First-principles data

When Zn₃Sb₂O₈ in C2/c is calculated with HSE06@PBE, the computed band gap is 3.07 eV.
When sodium fluoride (NaF) in P6₃/mmc is calculated with r²SCAN, the computed smallest direct gap is 6.260 eV. In experiments on NaF (Fm-3m), the band gap is 11.5 eV.
When Al₂GaN₃ in P3m1 (+1% biaxial strain in the (11-20) plane) is calculated with HSE06@PBE, the computed band gap is 4.13 eV. When Al2GaN3 (alloy, P63mc) is measured, the band gap is 4.87 eV (film, optical transmittance and reflectance).
We ran GGA-PBE on V₂SeS in P6̄m2 (remark: not the ground state) and found that its lattice constant a is 3.567 Å, its lattice constant c is 5.857 Å, its density is 5.479 g/cm³ and its mean distance to the nearest neighbour is 2.489 Å.